Task: estimate the DFT (r2SCAN) result for SrLaI5 (C2/c, no. 15).
Answer: crystal density 5.127 g/cm3, ⟨d_NN⟩ 3.315 angstrom, cell length a 6.438 angstrom, lattice parameter b 21.94 angstrom, c 7.931 angstrom and β (conventional cell) 95.37 degrees

Q: What does DFT (PBEsol) give for Cu3ZnGa2 (P4/mmm, no. 123)?
A: The ρλ along the c-axis is 12.32 10⁻¹⁶ Ω m².

Task: estimate the r2SCAN-L result for rutile GeO2 (P42/mnm).
Answer: average volume per atom 9.5 Å3/atom
As measured, GeO2 (P42/mnm) has a volume of 9.22 Å³/atom (diffraction).

Task: estimate the DD-r2SCANH result for ordered Mg0.5Cd0.5Se (P1, no. 1).
Answer: calculated E_g 2.87 eV

Task: estimate the DFT (PBEsol) result for ordered Mg0.5Hg0.5S (R-3m, no. 166) (remark: doubtful).
Answer: average electron effective mass 0.27 m₀

Task: estimate the hybrid DFT (HSE06) result for BaMgPt2In (I-4m2).
Answer: E_form -0.83 eV/atom

Q: What does r2SCAN+rVV10 give for Cu2HgPbS4 (I-42m) (+2% biaxial strain in the (001) plane, other dimensions held)?
A: The DOS within ~0.2 eV of E_F is 0.272 states/eV per atom, the E_strain is 7.447 meV per atom and the average in-plane stress (tensile positive) is 2.637 GPa.

Q: What does DFT (r2SCAN) give for Sr2CaPbTe4 (P2/m, no. 10) (+1.5% uniaxial strain along [001])?
A: The calculated direct gap E_g,dir is 2.475 eV.